Simulation summary

orthorhombic ordered Ba0.5Sr0.5TiO3 [Pmma], (2+2) SL / r²SCAN (remark: doubtful) / effective mass of electrons: 0.62 mₑ
cubic SrTiO3 [Pm-3m] / PBE / effective mass of electrons: 0.57 mₑ; vs measured: electron mass 1.5 mₑ (a cyclotron mass, at a low temperature, by quantum oscillations, on electron-doped single crystals)
hexagonal GaInO3 [P63/mmc] / WC / effective mass of electrons: 0.18 mₑ
MoWSSe3 [P3m1], 2 + 2 superlattice / r2SCAN+rVV10 / effective mass of electrons: 0.54 mₑ
Cd3STeSe [Pmm2], 2 + 2 superlattice / RPBE / effective mass of electrons: 0.09 mₑ
tetragonal perovskite O3PbTi / mBJ (remark: doubtful) / effective mass of electrons: 1.33 mₑ
hexagonal ordered Mo0.5W0.5SSe [P-6m2], (1+1) SL / GFN1-xTB (tight binding) (remark: doubtful: it relaxed to a cell whose proportions differ from the given one's by over 8%) / effective mass of electrons: 0.83 mₑ
monoclinic ordered Ge0.5Si0.5O2 [P21] / PBE / effective mass of electrons: 0.57 mₑ
trigonal BInN2 [P3m1] / LDA / effective mass of electrons: 0.18 mₑ
Hf2GeSiO8 [Cmmm] / PBEsol / effective mass of electrons: 0.41 mₑ
orthorhombic ordered In0.25Al0.75As0.5P0.5 [Pmm2], (2+2) SL / PBEsol / effective mass of electrons: 0.32 mₑ
AsSI [Pnma] / PBE+D3(BJ) / effective mass of electrons: 0.24 mₑ
tetragonal ordered YTa0.5Nb0.5O4 [P-4m2], (1+1) SL / PBEsol / effective mass of electrons: 0.47 mₑ
tetragonal ordered Cs0.5K0.5AlF4 [P-4m2], (2+2) SL / rSCAN / effective mass of electrons: 0.55 mₑ
rhombohedral AlPSZn [R3m] / BLYP / effective mass of electrons: 0.19 mₑ
Cs2SnGeBr6 [P4/mmm], 1 + 1 superlattice / r²SCAN (remark: doubtful: the gap is so narrow that the bands may be inverted) / effective mass of electrons: 0.12 mₑ
Pb3CdS4 [R-3m] / LDA (VWN) (remark: doubtful) / effective mass of electrons: 0.17 mₑ
Bi2ScAlO6 [R3], 2 + 2 superlattice / RPBE / effective mass of electrons: 0.58 mₑ
Zn2AlInP2S2 [R3m], 2 + 2 superlattice / BLYP / effective mass of electrons: 0.13 mₑ
trigonal ordered Cd0.25Mg0.25Zn0.5Se0.5S0.5 [P3m1], (2+2) SL / PBEsol / effective mass of electrons: 0.13 mₑ
rhombohedral ordered AlAs0.5P0.5 [R3m], (1+1) SL / PBEsol / effective mass of electrons: 0.31 mₑ
monoclinic AsI2SSbSe [P21], (2+2) SL / PBE+D3(BJ) / effective mass of electrons: 0.30 mₑ
trigonal ordered Al0.5In0.5BN2 [P3m1], (1+1) SL / RPBE / effective mass of electrons: 0.45 mₑ
W2SSe3 [P3m1] / LDA / effective mass of electrons: 0.45 mₑ
hexagonal ordered Al0.5Ga0.5N [P-6m2], (1+1) SL / GLLB-SC / effective mass of electrons: 0.22 mₑ
hexagonal S2W [P63/mmc] / PBEsol / effective mass of electrons: 0.48 mₑ
LiScSeS [P3m1], 2 + 2 superlattice / PBE (remark: doubtful: differences from other cells or methods may come from unequal k-meshes, smearings or other settings) / effective mass of electrons: 1.07 mₑ
hexagonal GaP / PBEsol / effective mass of electrons: 0.17 mₑ; vs measured: GaP (F-43m): electron mass 0.25 m_e (n-type, cyclotron mass, B along [100], pulsed-field cyclotron resonance)
monoclinic ordered KCl0.5I0.25Br0.25 [P2/c], (2+2) SL / LDA / effective mass of electrons: 0.37 mₑ
trigonal LuO3Y [P-3m1], (4+4) SL / mBJ / effective mass of electrons: 1.23 mₑ
monoclinic ordered In0.5Ga0.5AlO3 [Pm], (2+2) SL / r²SCAN / effective mass of electrons: 0.33 mₑ
tetragonal AuNaORb2 [P4/mmm] / revPBE / effective mass of electrons: 0.36 mₑ